Calculated properties

Q: What does DFT (LDA) give for Ba3Bi2Se7 [I4/mmm] (remark: doubtful: it includes the strain energy of another functional's geometry)?
A: The energy of formation is -1.01 eV/atom.

Task: estimate the rVV10 result for MnCoO4 [P21] (remark: doubtful).
Answer: energy of formation -1.41 eV/atom

Task: estimate the SCAN+rVV10 result for Nb4Cu3Rh [Pmmm] (fixed Nb4Ir3Rh cell).
Answer: density of states within about 0.2 eV of the Fermi level 0.852 states/eV per atom

Task: estimate the DFT-HSE06 result for MoNiAg2Al6 [Amm2] (3 GPa).
Answer: calculated band gap 0.00 eV

Task: estimate the DFT-r2SCAN result for In3Sn5 [Pmmm].
Answer: lattice constant a 4.544 Å, lattice constant b 4.554 Å, lattice constant c 10.43 Å, density 7.218 g/cm³ and mean distance to the nearest neighbour 3.216 Å

Q: What does PBEsol+D3 give for MgSbS2I [C2/m]?
A: The mean electron mass is 0.36 m_e.

Task: estimate the DFT-r2SCAN result for Sr3Ru2S7 [I4/mmm].
Answer: density of states within about 0.4 eV of the Fermi level 0.832 states/eV per atom

Task: estimate the HSE06+BSE result for YbI2 [Pnnm].
Answer: reflectance at 589 nm 14.23 % and refractive index at 589 nm 2.212

Q: What does DFT-r2SCAN give for orthorhombic MgSiN2 (4 GPa)?
A: The hole mass (harmonic mean over directions) is 1.403 m_e and the median energy of the optical transitions is 10.05 eV.

Q: What does DFT-HSE06 give for Ti2CoNi [I4/mmm] (fixed Ti2CoAl cell)?
A: The density of states within about 0.2 eV of the Fermi level is 0.831 states/eV per atom.

Q: What does r2SCAN+rVV10 give for Cu5Fe [Cmmm]?
A: The calculated band gap is 0.00 eV.

Q: What does DFT-PBEsol give for Bi2AlS4I [C2/m] ((001)-plane biaxial strain: -1%)?
A: The calculated band gap is 1.40 eV.

Measurements on TaB (Cmcm) find a bulk modulus of 302 GPa (compression measurement).
Task: estimate the AM05 result for TaB [Fm-3m].
Answer: bulk modulus 272 GPa

Task: estimate the r2SCAN+SOC result for CoPtPd2Si5 [P3m1] (+3% [0001] uniaxial strain).
Answer: density of states within about 0.2 eV of the Fermi level 0.341 states/eV per atom and uniaxial stress, positive in tension 3.426 GPa

Q: What does B1WC give for Cd3ZnS4 [R-3m] (4 GPa)?
A: The onset of strong absorption (10 per μm) is 3.501 eV, the reflectance at 589 nm is 24.00 %, the refractive index at 589 nm is 2.921, the extinction coefficient at 589 nm is 0.007, the refractive index at 193 nm is 1.778 and the extinction coefficient at 193 nm is 2.307.

Q: What does PET-OMat-S+D3(BJ) (machine-learned potential) give for Mg2HgZn2Te5 [I-4m2]?
A: The shear modulus (Hill average) is 14.73 GPa, the Young's modulus (Hill average) is 39.56 GPa, the elastic constant C11 is 66.48 GPa, the elastic constant C12 is 22.83 GPa, the elastic constant C13 is 35.99 GPa and the elastic constant C33 is 54.36 GPa.

Q: What does PBEsol+SOC give for Fe [Fm-3m] (+1% [111] uniaxial strain)?
A: The density of states within about 0.2 eV of the Fermi level is 1.654 states/eV per atom and the largest orbital moment on one atom, in size is 0.010 μB.

Task: estimate the HSEsol+SOC result for Nb2VNi [Ama2].
Answer: density of states within about 0.2 eV of the Fermi level 0.705 states/eV per atom

Task: estimate the SOGGA result for Nb5WCo4 [P4/mmm] (-0.75% [001] uniaxial strain).
Answer: volume 14.2 Å³/atom

Q: What does DFT-PBEsol give for CeCoSb2 [P4/nmm] (+1.6% biaxial strain in the (110) plane)?
A: The lattice constant a is 4.333 Å, the lattice constant c is 9.511 Å, the density is 8.234 g/cm³, the mean distance to the nearest neighbour is 2.808 Å, the shortest distance from Co to its first shell of neighbours is 2.552 Å and the longest distance from Co to its first shell of neighbours is 2.552 Å.

Q: What does DFT-PBEsol give for Sc2IrCo [P4/mmm] (P4/mmm site ordering, fraction of unlike pairs = 33%)?
A: The net moment is 0.05 μB/atom.

Task: estimate the DFT-HSE06 result for BaMnSb2O8 [C2/m].
Answer: mean distance from the Sb site to its 4 nearest neighbours 1.884 Å

Task: estimate the PET-MAD-S 1.6 (machine-learned potential) result for TlSbF6 [R-3m] (initial structure: C2/m).
Answer: bulk modulus 20 GPa

Task: estimate the DFT-HSE06 result for CdHfN2 [I41/amd].
Answer: calculated smallest direct gap 2.776 eV

Task: estimate the MACE-MPA-0 (machine-learned potential) result for DyCoAl2 [Cmcm].
Answer: energy of formation -0.55 eV/atom

Q: What does DFT-PBEsol give for YAgTeSe [P2/m]?
A: The energy of formation is -1.04 eV/atom.

Q: What does DFT-r2SCAN give for U2OsC2 [I4/mmm] ((001)-plane biaxial strain: +3.6%) (remark: doubtful)?
A: The lowest optical phonon at the zone centre (negative if imaginary) is 78.42 cm⁻¹.

Q: What does LAK give for Ge2Sn3C3 [Pm] (+1.5% [100] uniaxial strain)?
A: The density of states within about 0.2 eV of the Fermi level is 0.036 states/eV per atom, the energy relative to the unstrained cell is 1.725 meV/atom and the uniaxial stress, positive in tension is 1.976 GPa.

Q: What does PET-OMat-S (machine-learned potential) give for Rh7Zn [Fm-3m]?
A: The shear modulus (Hill average) is 119.3 GPa, the Young's modulus (Hill average) is 304.4 GPa, the elastic constant C11 is 334.1 GPa, the elastic constant C12 is 172.9 GPa, the elastic constant C44 is 155.1 GPa and the Poisson's ratio (Hill average) is 0.276.

Task: estimate the SevenNet-0 (machine-learned potential) result for Y2Pt4ZnGa3 [P-4m2].
Answer: bulk modulus 128 GPa

Measurements on FePt (P4/mmm) find an ordered moment of 2.8 μB (for Fe, by neutron diffraction, on a bulk sample).
Task: estimate the DFT-r2SCAN result for L10 FePt ([110]–[001] shear strain: +3%).
Answer: density of states within about 0.2 eV of the Fermi level 0.617 states/eV per atom, mean Fermi velocity 5.316 10⁵ m/s, spin polarisation near the Fermi level -55.00 %, largest spin moment on one atom 3.243 μB, energy relative to the unstrained cell 3.691 meV/atom and shear stress 2.971 GPa

Q: What does PBE0-1/3 give for Li4CdN2 [C2/m] ((0001)-plane biaxial strain: +2.4%)?
A: The calculated band gap is 2.84 eV.